{"formula": "Co2Cr", "sg": "Cmcm", "case": "+1% (001) biaxial strain", "xc": "DFT (PBEsol)", "volume [Å³ per atom]": 10.4}
{"formula": "CoMgMnPt", "sg": "P4_2/mmc", "xc": "DFT (r2SCAN)", "density of states within about 0.4 eV of the Fermi level [states/eV per atom]": 0.616, "spin polarisation near the Fermi level [%]": -41.25, "largest spin moment on one atom [μB]": 3.822}
{"formula": "MgMn4S4Te", "sg": "I-4m2", "xc": "hybrid DFT (HSE06)", "net magnetic moment [μB per atom]": 2.00}
{"formula": "BiLa2Te2Y", "sg": "Imm2", "xc": "r2SCAN+SOC", "remark": "doubtful: it includes the strain energy of another functional's geometry", "formation energy [eV per atom]": -1.57}
{"formula": "C2TaV2", "sg": "P6_3/mmc", "case": "lattice parameters set to TaTi2C2 values", "xc": "DFT (PBEsol)", "density of states within about 0.2 eV of the Fermi level [states/eV per atom]": 0.871, "spin polarisation near the Fermi level [%]": -8.12, "largest spin moment on one atom [μB]": 0.293}
{"formula": "S", "sg": "C2221", "xc": "DFT-LDA", "mean electron effective mass [electron masses]": 0.58}
{"formula": "Co3Ir3Mo2", "sg": "P-6m2", "xc": "DFT (r2SCAN)", "formation energy [eV per atom]": -0.16}
{"formula": "ZrCoSn", "sg": "P-62m", "xc": "DFT (r2SCAN)", "remark": "doubtful: the average over energy may be far from the value at the Fermi level itself, and can even change the other way", "density of states within about 0.2 eV of the Fermi level [states/eV per atom]": 0.303}
{"formula": "Ce2HfN2S2", "sg": "I4/mmm", "xc": "MACE-MPA-0 (machine-learned potential)", "remark": "without LO-TO splitting", "highest zone-center phonon frequency [cm⁻¹]": 615}
{"formula": "L12 FePt3", "sg": "Pm-3m", "case": "+1.6% biaxial strain in the (001) plane, other dimensions held", "xc": "DFT-LDA", "remark": "not the ground state", "density of states within about 0.2 eV of the Fermi level [states/eV per atom]": 1.295, "mean Fermi velocity [10⁵ m/s]": 2.899, "spin polarisation near the Fermi level [%]": -41.65, "largest spin moment on one atom [μB]": 3.053, "orbital moment of the most magnetic element [μB]": 0.115, "energy relative to the unstrained cell [meV/atom]": 12.05, "lab value": "unstrained FePt3 (Pm-3m): ordered moment 3.3 μB (for Fe, neutron diffraction)"}
{"formula": "CoSn", "sg": "Pm-3m", "xc": "DFT (PBEsol)", "elastic constant C12 [GPa]": 130.1, "elastic constant C44 [GPa]": 24.65, "largest spin moment on one atom [μB]": 0.646, "Poisson's ratio (Hill average)": 0.440, "longitudinal speed of sound in a polycrystal [km/s]": 4.023, "transverse speed of sound in a polycrystal [km/s]": 1.319}
{"formula": "CuScS2", "sg": "P-4m2", "xc": "RPA@r2SCAN", "formation energy [eV per atom]": -1.37}
{"formula": "Mn3FeGe2F12", "sg": "C2", "xc": "LDA+U", "computed band gap [eV]": 2.32}
{"formula": "Ga4S7Sn", "sg": "Pc", "case": "-1% (001) biaxial strain", "xc": "hybrid DFT (HSE06)", "computed smallest direct gap [eV]": 3.657, "lab value": "unstrained Ga4S7Sn (Pc): band gap 3.1 eV"}
{"formula": "Al3BN6Y2", "sg": "R3", "xc": "DFT (r2SCAN)", "formation energy [eV per atom]": -1.46}
{"formula": "Zr2SSe3", "sg": "P-1", "xc": "rev-vdW-DF2", "volume [Å³ per atom]": 25.3}